Simulation summary

| Formula | Symmetry | Theory | Volume per atom [A^3/atom] | measured |
|---|---|---|---|---|
| NiFeOF₃ | Pmn2₁ | r2SCAN+U | 12.0 | - |
| KAuSe | Cmcm | r2SCAN+rVV10 | 28.6 | volume = 29.27 Å³/atom (diffraction) |
| Cs6Cu4O9 | Cm | r2SCAN meta-GGA | 24.7 | - |
| Ac₇Pt₄As₆ | R3̄m | r2SCAN meta-GGA | 28.5 | - |
| Cd₃PI₃ | Pm | r2SCAN+rVV10 | 35.4 | - |
| K₂Ga₃ | I4/mmm | r2SCAN+rVV10 | 26.8 | - |
| Be₅(BF₄)₂F₈ | P4̄ | r2SCAN meta-GGA | 19.2 | - |
| NaLi₃Cl₄ | Pm3̄m | DFT (PBE) | 18.8 | - |
| PbLa₂MnO₆ | Fm3̄m | r2SCAN+U | 14.0 | - |
| Bi₂HgBr₄ | C2/m | r2SCAN+D4 | 33.3 | - |
| CaHF₃ | Pna2₁ | DFT (PBE) | 11.8 | - |
| W₂ReOsB₂ | Fmm2 | r2SCAN meta-GGA | 11.8 | - |
| CrVO₂ | R3̄m | r2SCAN meta-GGA | 11.4 | - |
| cubic spinel Zn₂GeO₄ | - | DFT (PBE) | 10.8 | Zn2GeO4 (R-3): volume = 13.41 Å³/atom (diffraction) |
| Ba₂LuNbO₆ | I4/m | r2SCANh | 14.7 | - |
| LaSe₂ | P2₁/c | r2SCAN meta-GGA | 26.4 | - |